Computed values

Crystal; Space group; Case; observed; Functional; Result
CrFe2ZnN; P4/mmm, #123; -; -; PBEsol; "a-axis length 3.699 Å; c-axis lattice parameter 3.770 Å; density ρ 7.824 g/cm3; avg. NN distance rNN 2.010 Å"
In5Ga3Te4Se4; P3m1, #156; -0.5% biaxial strain parallel to (0001); -; HSE06+D3; "a-axis length 4.048 Å; c-axis lattice parameter 34.87 Å; density ρ 5.402 g/cm3; avg. NN distance rNN 2.651 Å; shortest Ga–neighbor distance in the first coordination shell 2.554 Å; d_max from Ga to its first coordination shell 2.660 Å"
HfSnSe4; P-3m1; +1% biaxial strain in the (0001) plane; -; r2SCAN+D3(BJ); "a-axis length 3.823 Å; c-axis lattice parameter 12.38 Å; density ρ 6.500 g/cm3; avg. NN distance rNN 2.695 Å; shortest Sn–neighbor distance in the first coordination shell 2.711 Å; d_max from Sn to its first coordination shell 2.711 Å"
TiW2NiSi4; Pm, #6; -; -; r2SCAN; "a-axis length 4.775 Å; lattice constant b 4.008 Å; c-axis lattice parameter 5.794 Å; density ρ 8.924 g/cm3; avg. NN distance rNN 2.400 Å; β angle of the conventional unit cell 100.2 °"
TiTa2Fe3; P4/mmm; -; -; PBEsol; "a-axis length 2.991 Å; c-axis lattice parameter 8.986 Å; density ρ 11.93 g/cm3; avg. NN distance rNN 2.584 Å"
ZrSn3S7Te; P3m1, #156; +0.8% [1-100] uniaxial strain; -; r2SCAN+rVV10; "a-axis length 3.732 Å; c-axis lattice parameter 24.27 Å; density ρ 4.557 g/cm3; avg. NN distance rNN 2.608 Å; shortest Sn–neighbor distance in the first coordination shell 2.581 Å; d_max from Sn to its first coordination shell 2.606 Å"
In3Al3P5Sb; P3m1, #156; -; -; r2SCAN; "a-axis length 4.080 Å; c-axis lattice parameter 20.23 Å; density ρ 3.996 g/cm3; avg. NN distance rNN 2.466 Å"
Se; R-3m, #166; under an applied pressure of 4 GPa; Se (granular) at ambient pressure: density = 4.8 g/cm³; r2SCAN+D3(BJ); "a-axis length 3.305 Å; c-axis lattice parameter 14.80 Å; density ρ 5.621 g/cm3; avg. NN distance rNN 2.149 Å; shortest Se–neighbor distance in the first coordination shell 2.149 Å; d_max from Se to its first coordination shell 2.149 Å"
Ti5Cu6Al; Immm, #71; +0.8% biaxial strain parallel to (010); -; r2SCAN; "a-axis length 4.232 Å; lattice constant b 6.368 Å; c-axis lattice parameter 12.57 Å; density ρ 6.348 g/cm3; avg. NN distance rNN 2.562 Å; shortest Ti–neighbor distance in the first coordination shell 2.573 Å"
HfRh4In2Si; P4/mmm; +1% biaxial strain in the (001) plane; -; r2SCAN; "a-axis length 4.320 Å; c-axis lattice parameter 6.748 Å; density ρ 11.18 g/cm3; avg. NN distance rNN 2.702 Å; shortest Hf–neighbor distance in the first coordination shell 2.825 Å; d_max from Hf to its first coordination shell 3.055 Å"
C14H8Hg2I4S6; P-1, #2; -; a = 7.863, b = 8.193, c = 10.465 Å (single crystal, 100 K, single-crystal X-ray diffraction, on the paper's own axes); HSE06+D3; "a-axis length 8.127 Å; density ρ 3.292 g/cm3; avg. NN distance rNN 1.533 Å; shortest Hg–neighbor distance in the first coordination shell 2.539 Å; d_max from Hg to its first coordination shell 2.858 Å"
Fe6Co; R-3m, #166; under an applied pressure of 1.5 GPa; -; PBEsol; "a-axis length 3.948 Å; c-axis lattice parameter 16.94 Å; density ρ 8.586 g/cm3; avg. NN distance rNN 2.413 Å"
Hf3Co6B3Si2Ge; Fmm2, #42; -1.5% biaxial strain parallel to (001); -; r2SCAN; "a-axis length 5.003 Å; lattice constant b 15.01 Å; c-axis lattice parameter 9.161 Å; density ρ 10.14 g/cm3; avg. NN distance rNN 2.196 Å; shortest Hf–neighbor distance in the first coordination shell 2.658 Å"
Ti2SiPTe2; P-4m2, #115; -; -; r2SCAN+rVV10; "a-axis length 3.518 Å; c-axis lattice parameter 9.791 Å; density ρ 5.617 g/cm3; avg. NN distance rNN 2.642 Å"
Bi2S2Se; Immm, #71; -; -; r2SCAN; "a-axis length 4.105 Å; lattice constant b 5.565 Å; c-axis lattice parameter 13.19 Å; density ρ 6.183 g/cm3; avg. NN distance rNN 2.828 Å"
In2AlN2As; P3m1, #156; -; -; r2SCAN; "a-axis length 3.648 Å; c-axis lattice parameter 18.24 Å; density ρ 5.682 g/cm3; avg. NN distance rNN 2.118 Å; shortest As–neighbor distance in the first coordination shell 2.341 Å; d_max from As to its first coordination shell 2.673 Å"
Ni2Ge; P-62m; +1% biaxial strain in the (0001) plane; -; r2SCAN; "a-axis length 6.545 Å; c-axis lattice parameter 2.848 Å; density ρ 8.960 g/cm3; avg. NN distance rNN 2.379 Å; shortest Ge–neighbor distance in the first coordination shell 2.338 Å; d_max from Ge to its first coordination shell 2.505 Å"
SnC9Si2; P-4m2, #115; +3.6% [110] uniaxial strain; -; r2SCAN; "a-axis length 2.891 Å; c-axis lattice parameter 12.72 Å; density ρ 4.426 g/cm3; avg. NN distance rNN 1.747 Å; shortest C–neighbor distance in the first coordination shell 1.656 Å; d_max from C to its first coordination shell 1.844 Å"
Co2Cu5Ni5; C2/m, #12; +0.75% biaxial strain parallel to (001); -; r2SCAN; "a-axis length 10.69 Å; lattice constant b 3.476 Å; c-axis lattice parameter 7.966 Å; density ρ 9.162 g/cm3; avg. NN distance rNN 2.467 Å; shortest Cu–neighbor distance in the first coordination shell 2.470 Å"
Sc6RuTe2; P-62m; -; a = 7.689, c = 3.835 Å (polycrystal, 1.5 K, neutron diffraction); r2SCAN; "a-axis length 7.741 Å; c-axis lattice parameter 3.849 Å; density ρ 5.204 g/cm3; avg. NN distance rNN 2.853 Å"
SnAs4Se7; P-3m1, #164; -1.2% [11-20] uniaxial strain; -; r2SCAN+rVV10; "a-axis length 3.836 Å; c-axis lattice parameter 22.27 Å; density ρ 5.726 g/cm3; avg. NN distance rNN 2.691 Å; shortest As–neighbor distance in the first coordination shell 2.609 Å; d_max from As to its first coordination shell 2.831 Å"
Ba2PrRuO6; I4/mmm, #139; -; -; PBEsol; "a-axis length 5.895 Å; c-axis lattice parameter 8.335 Å; density ρ 7.025 g/cm3; avg. NN distance rNN 2.190 Å"
Sn2Re2Se5Te3; P3m1; at 6 GPa; -; r2SCAN+rVV10; "a-axis length 3.549 Å; c-axis lattice parameter 24.85 Å; density ρ 8.499 g/cm3; avg. NN distance rNN 2.670 Å; shortest Se–neighbor distance in the first coordination shell 2.525 Å; d_max from Se to its first coordination shell 2.705 Å"
SrNiGe2; Cmcm, #63; -1.2% biaxial strain parallel to (010); SrNiGe2 (Cmcm): a = 4.429, b = 17.42, c = 4.2 Å (single crystal, single-crystal X-ray diffraction, on the paper's own axes); r2SCAN; "a-axis length 4.353 Å; lattice constant b 17.34 Å; c-axis lattice parameter 4.128 Å; density ρ 6.216 g/cm3; avg. NN distance rNN 2.591 Å; shortest Ge–neighbor distance in the first coordination shell 2.384 Å"
CaLaCu2Pb2; P-3m1, #164; -; -; r2SCAN; "a-axis length 4.643 Å; c-axis lattice parameter 7.900 Å; density ρ 8.113 g/cm3; avg. NN distance rNN 2.887 Å"
ZnIn2GeO6; R3; -; -; HSE06; "a-axis length 5.273 Å; c-axis lattice parameter 14.00 Å; density ρ 6.853 g/cm3; avg. NN distance rNN 1.962 Å; shortest In–neighbor distance in the first coordination shell 2.111 Å; d_max from In to its first coordination shell 2.245 Å"
rock-salt ZnO; Fm-3m; -1% uniaxial strain along [111]; "unstrained ZnO (NaCl type, Fm-3m): a = 4.28 Å; unstrained ZnO (rock salt, Fm-3m): density = 6.91 g/cm³"; HSE06; "a-axis length 4.268 Å; density ρ 6.952 g/cm3; avg. NN distance rNN 2.134 Å; shortest Zn–neighbor distance in the first coordination shell 2.134 Å; d_max from Zn to its first coordination shell 2.134 Å; mean transverse strain ε_trans 0.279 %"
Pd2Co3In3; P-62m, #189; -; -; r2SCAN; "a-axis length 6.348 Å; density ρ 9.107 g/cm3; avg. NN distance rNN 2.554 Å"
HfCr4Al3; P4/mmm, #123; -; -; PBEsol; "a-axis length 3.068 Å; c-axis lattice parameter 12.21 Å; density ρ 6.755 g/cm3; avg. NN distance rNN 2.634 Å"
Rh2Pt5; C2/m, #12; -1% [100] uniaxial strain; -; r2SCAN; "a-axis length 8.640 Å; lattice constant b 3.920 Å; c-axis lattice parameter 6.206 Å; density ρ 18.86 g/cm3; avg. NN distance rNN 2.726 Å; shortest Pt–neighbor distance in the first coordination shell 2.718 Å"
Ni4SiGe3; Pm, #6; -; -; r2SCAN; "a-axis length 5.288 Å; lattice constant b 3.395 Å; c-axis lattice parameter 5.764 Å; density ρ 7.714 g/cm3; avg. NN distance rNN 2.310 Å; β angle of the conventional unit cell 90.02 °"
TaPCl; Cm; -; -; r2SCAN+D3(BJ); "a-axis length 16.34 Å; lattice constant b 3.322 Å; c-axis lattice parameter 6.594 Å; density ρ 7.248 g/cm3; avg. NN distance rNN 2.418 Å; β angle of the conventional unit cell 108.3 °"